DFT results

Compound; Symmetry; Case; measured; Functional; Result
orthorhombic TaNbP₂; Pmm2, orthorhombic; W substituting for Ta, site fraction 1/8; -; PBEsol; "a-axis lattice constant 3.284 Å; length of lattice vector b 3.308 Å; c 5.684 Å; average bond length at the dopant site (6 nearest neighbors) 2.491 Å; relative change in volume per atom -0.557 %"
orthorhombic TaW; Cmmm, orthorhombic; (010) facet, 11.4 Å thin film; -; PBEsol; electron work function 4.87 eV
bcc Fe; Im-3m; (111) surface, 12.2 Å film; bulk Fe (Im-3m): band gap = 0 eV (a metal, no gap); LDA (VWN); calculated band-gap energy 0.00 eV
orthorhombic WMoO₄; Cmmm, orthorhombic; (010) facet, 14.0 Å thin film; -; r2SCAN; density of states within about 0.2 eV of the Fermi energy 0.314 states/eV per atom
rhombohedral SrAgCuSi; R3m, rhombohedral; (11-20) facet, 6.3 Å thin film; -; LDA; electron work function 2.79 eV
trigonal ZrSSe; P-3m1, trigonal; atomically thin sheet, 4 monolayers; ZrSSe (P-3m1): band gap = 1.46 eV (single crystal, n-type, approximate); PBE0@PBE; calculated band-gap energy 2.12 eV
orthorhombic GaAl₂P₃; Imm2, orthorhombic; (010) facet, 11.6 Å thin film; -; LDA; conduction band minimum below the vacuum level 4.43 eV
orthorhombic silicon carbide (SiC); Imm2, orthorhombic; neutral vacancy on the C sublattice (site 2 of 3), 30-atom host supercell; -; PBE; largest displacement magnitude among host-lattice atoms 0.334 Å